Computed values

When Ni (Fm-3m) is measured, the product of resistivity and mean free path is 18.3 10⁻¹⁶ Ω m² (film, 295 K, by Fuchs' model, Fuchs-Sondheimer fit of resistivity against thickness). DFT-PBE gives tetragonal nickel [No. 139] a ρ × λ (directional average) of 4.158 10⁻¹⁶ Ω m², a (ρλ)_ab of 4.167 10⁻¹⁶ Ω m² and a ρ0λ along c of 4.139 10⁻¹⁶ Ω m².
Measurements on bulk SnSe2 (CdI2 type, P-3m1) find a smallest direct gap of 1.62 eV (single crystal, 300 K, forbidden direct transitions, optical absorption edge). PBE0@PBE predicts that a free-standing 2D crystal of CdI2-type tin(IV) selenide (5-layer-thick film) has a computed min. direct gap of 2.130 eV.
DFT (r2SCAN) gives tetragonal Ga2Zr3 [No. 127] a DOS within ~0.2 eV of EF of 1.009 states/eV per atom.
PW91 predicts that a neutral W-on-Ta antisite (site 2 of 2) in Ta2WC3 [P21/m] (24-atom cell) has a DOS within ~0.4 eV of EF of 0.400 states/eV per atom.
DFT-PBE predicts that a (0001) slab of rhombohedral Cu3InO2 [No. 166] (film 6.5 angstroms in thickness) has a computed energy gap of 0.9 eV.
DFT (r2SCAN) gives monoclinic Ge2SSe3 [No. 5] a unit cell dimension a of 10.97 angstrom, a length of lattice vector b of 5.947 angstrom and a cell parameter along the c axis of 5.847 angstrom.
DFT (r2SCAN) gives a free-standing 2D crystal of HfSe4Ti an IP of 5.6 eV.
PET-OMat-S (machine-learned potential) predicts that a (110) slab of tetragonal Fe2PdPt [No. 123] (film 3.8 angstroms in thickness) has a surface energy σ of 2.0 J m-2.
DFT-PBE predicts that tetragonal nickel monoxide [No. 139] (biaxially strained by +2.4% in the (001) plane) (remark: not the ground state; doubtful) has a cell parameter along the c axis of 4.110 angstrom.
PET-OMAD-S+D3(BJ) (machine-learned potential) predicts that monoclinic Bi2S3Sb2SeTe2 [No. 8] has a volume of 25 Å³/atom.
PET-OMAD-S (machine-learned potential) gives tetragonal Hf3S2Se2Si4Zr [No. 107] a VRH shear modulus G of 78.95 GPa, a Hill Young's modulus EH of 195.7 GPa, a highest zone-center phonon frequency of the computed cell of 384.1 1/cm, an E_mix (ref. Zr2Si2SeS and Hf2Si2SeS, both P4mm) of 0.458 meV per atom, a polycrystalline Poisson's ratio ν (Hill average) of 0.240 and a polycrystalline longitudinal sound velocity of 5.431 km s⁻¹.
DFT-PBE gives a neutral Si interstitial in GeSi5N8 [Pm] (28-atom cell) a displacement d_max of the most displaced host atom of 1.094 angstrom.
DFT-PBEsol gives orthorhombic SiSn [No. 44] a volume of 27 Å³/atom.
PET-MAD-S 1.6 (machine-learned potential) gives orthorhombic C2SiZr [No. 26] a VRH shear modulus G of 55.29 GPa and a Hill Young's modulus EH of 149.0 GPa.
Experimentally, Au (fcc, Fm-3m) has a work function of 5.31 eV ((111) face). DFT-PBE predicts that a (111) slab of body-centered cubic gold (film 12.4 angstroms in thickness) has a vacuum work function of 4.9 eV.
AM05 gives the neutral silicon vacancy (VSi) (next to 2 Co and 2 Ni) in orthorhombic Co3NiSi8 [No. 65] (periodic cell with 24 atoms) a DOS within ~0.4 eV of EF of 0.381 states/eV per atom.
DFT-PBEsol gives the neutral carbon interstitial (C_i) in tetragonal Al4CuRu [No. 123] (24-atom cell, chemical potentials of the pure elements) a ΔEf of 1.0 eV.
PET-OMat-S (machine-learned potential) predicts that cubic CdMg3S4 [No. 221] has a volume of 19 Å³/atom.
DFT-PBE predicts that a (110) slab of tetragonal FePdV2 [No. 123] (film 3.8 angstroms in thickness) (remark: doubtful) has an average nearest-neighbor distance of 2.366 angstrom, a film thickness (nucleus to nucleus) of 1.867 angstrom and a minimum atomic pair distance r_min of 2.264 angstrom.
DFT (r2SCAN) predicts that a tin substitutional on germanium (SnGe) in hexagonal C2GeTi3 [No. 194] (on 1 of 8 sublattice sites) has a unit cell dimension a of 3.095 angstrom, a cell parameter along the c axis of 17.93 angstrom, an average distance from the impurity site to the 12 nearest atoms of 2.960 angstrom and a relative change in volume per atom of 1.067 %.
DFT-PBEsol gives a free-standing 2D crystal of orthorhombic MoSTe3W [No. 26] (1 layer thick) a computed energy gap of 1.1 eV.
r2SCAN+rVV10 gives a (100) slab of rutile vanadium dioxide (film 4.5 angstroms in thickness) a magnetic moment per atom of 0.3 Bohr magnetons per atom.
DFT (r2SCAN) predicts that a (110) slab of L10 AuPd (film 6.0 angstroms in thickness) (remark: doubtful: it includes the strain energy of another functional's geometry) has a surface energy σ of 1.4 J m-2.
As measured, Fe (Im-3m) has an ordered moment of 2.2 μB (for Fe, neutron scattering). DFT (LDA) gives bcc iron a DOS within ~0.2 eV of EF of 1.034 states/eV per atom, a Fermi-surface average of vF of 3.892 10⁵ m/s, a spin polarization around the Fermi energy of 43.39 % and a largest local spin magnetic moment μ_spin of 2.132 μ_B.
rVV10 gives Ge substituting for In (4-fold site) in Zn3In2Te6 [P3m1] (1 in 6) a unit cell dimension a of 4.381 angstrom, a cell parameter along the c axis of 21.49 angstrom, an average distance from the impurity site to the 4 nearest atoms of 2.868 angstrom and a relative change in volume per atom of -0.455 %.
DFT-PBEsol predicts that a (100) slab of FeB-type titanium monosilicide [No. 62] (film 9.7 angstroms in thickness) has a surface energy σ of 2.6 J m-2.
Measurements on undoped InGaZnO4 (R-3m) find a band gap of 3.27 eV (powder, optical gap). PBE+D3(BJ) gives a neutral indium-on-gallium antisite defect (InGa) in rhombohedral IGZO [No. 160] (periodic cell with 28 atoms) a computed maximum bandgap in the neighbourhood of the Fermi energy of 1.272 eV and a computed ε(lowest unoccupied) − ε(highest occupied) of 1.272 eV.
DFT-PBEsol gives monoclinic CHf2N4NbTa2 [No. 8] a computed energy gap of 0.0 eV.
Experimentally, MgO (Fm-3m) has an ionisation energy of 6.7 eV (MIES). LAK predicts that the (10-10) surface of wurtzite MgO [P63mc] (8.6 Å film) has an IP of 5.8 eV.
DFT (LDA) gives cubic Ge3Si5 [No. 215] a volume of 20 Å³/atom.
PW91 gives a (100) slab of orthorhombic BiSbSe3 [No. 62] (film 5.8 angstroms in thickness) (remark: doubtful: it includes the strain energy of another functional's geometry) a surface energy σ of 0.0 J m-2.
SevenNet-0 (machine-learned potential) gives a neutral sodium-on-arsenic antisite defect (NaAs) in hexagonal sodium arsenide [No. 194] (24-atom supercell, Na-rich conditions) a ΔEf of 1.1 eV.